Formula & Symmetry & System & experiment & Functional & Average volume per atom [Å³ per atom] \\
\hline
WC-type NbN & P-6m2 & - & volume = 10.44 Å³/atom (diffraction) & DFT (PBEsol) & 10.6 \\
RuNiAl2 & P4/mmm & - & - & DFT (PBE) & 12.9 \\
GdRuAu$_{2}$Cu$_{8}$ & P6$_{3}$/mmc, #194 & - & - & PBE+U & 14.7 \\
Ga$_{3}$Al$_{3}$As$_{5}$Sb & P3m1, #156 & - & - & DFT (PBE) & 24.7 \\
SnGeO$_{4}$ & P$\bar{4}$2$_{1}$m, #113 & - & - & SevenNet-l3i5 (machine-learned potential) & 11.2 \\
cubic Laves phase HfZn$_{2}$ & - & - & volume = 16.34 Å³/atom (diffraction) & vdW-DF-C09 & 15.8 \\
cristobalite-like GeSe$_{2}$ & I$\bar{4}$2d, #122 & - & - & DFT (PBEsol) & 26.8 \\
orthorhombic tridymite (SiO$_{2}$) & C222$_{1}$, #20 & - & volume = 15.08 Å³/atom (diffraction) & r2SCAN meta-GGA & 14.9 \\
tetragonal perovskite SrRuO$_{3}$ & I4/mcm, #140 & - & SrRuO3 (Pnma): volume = 12.08 Å³/atom (diffraction) & DFT (PBE) & 12.4 \\
Sn$_{3}$Sb & Pmmm, #47 & - & - & DFT-LDA & 27.3 \\
Ti$_{8}$C$_{5}$ & R$\bar{3}$m, #166 & biaxial ε$_{∥}$ = +1.5%, (0001) plane & - & r2SCAN meta-GGA & 12.7 \\
fcc Fe & Fm-3m & - & volume = 11.89 Å³/atom (diffraction) & DFT (PBE) & 10.7 \\